First-principles data

- Ti6NbAl5 in P2/m, at 16 GPa: r2SCAN longest center-to-vertex distance in the Nb coordination polyhedron 2.897 Å, relative volume variation -9.988 %
- Mn1 Se3 V1 in P21/m, #11, biaxially strained by +1.5% in the (001) plane: r2SCAN+rVV10 density of states within about 0.2 eV of the Fermi energy 0.358 states/eV per atom, largest on-site spin moment 3.828 μ_B, strain-induced change in total energy 2.258 meV per atom, mean in-plane stress σ∥ (positive = tensile) 1.163 GPa
- Al1 Bi2 La1 O6 in P4/mmm, #123: PBEsol density of states within about 0.2 eV of the Fermi energy 0.093 states/eV per atom
- Mo2 S8 Ta1 Zr1 in Pmm2, #25, (010) biaxial strain, ε∥ = +2%, ε⊥ = 0: GFN1-xTB (tight binding) (remark: doubtful: it relaxed to a cell whose proportions differ from the given one's by over 8%) density of states within about 0.4 eV of the Fermi energy 0.625 states/eV per atom, strain-induced change in total energy 8.018 meV per atom, mean in-plane stress σ∥ (positive = tensile) 3.333 GPa
- ordered SrSn0.5Ge0.5P2 in I-4, #82: GW (G0W0@HSE06) calculated lowest direct band-gap energy E_dir 2.123 eV
- In1 Pd2 Pt3 in Fddd, #70, biaxially strained by -2% in the (001) plane: r2SCAN longest center-to-vertex distance in the Pt coordination polyhedron 2.896 Å, lattice strain perpendicular to the (001) planes 2.607 %
- lithium hexafluorohafnate in P-31m, #162, under 3 GPa: HISS+SOC atomic volume 10.5 Å³ per atom; vs expt.: Li2HfF6 (P-31m) at ambient pressure: volume 11.06 Å³/atom (293 K, diffraction)
- theta-tantalum mononitride in P-6m2, #187, biaxially strained by -2.4% in the (10-10) plane: LDA density of states within about 0.2 eV of the Fermi energy 0.048 states/eV per atom, strain-induced change in total energy 34.03 meV per atom, mean in-plane stress σ∥ (positive = tensile) -22.66 GPa
- Ta2Co5NiAl4 in I4/mmm: PET-OMat-S (machine-learned potential) G_Hill 84.55 GPa, Hill Young's modulus EH 219.8 GPa, c11 298.8 GPa, c12 102.9 GPa, c13 144.9 GPa, c33 265.5 GPa
- Al1 Pt1 Ta6 in Pm-3, #200: r2SCAN crystallographic density Dx 15.68 g/cc, mean nearest-neighbour distance 2.657 Å, unit-cell parameter a 5.173 Å, mean distance between the tantalum site and the 14 closest atoms 3.006 Å
- Hf9 Ni11 in I4/m, #87: PBEsol atomic volume 15.1 Å³ per atom
- Ag1 Co4 Ti3 in P3m1, #156: rMS-RPBEl (remark: doubtful: it includes the strain energy of another functional's geometry) ΔHf 0.18 eV atom⁻¹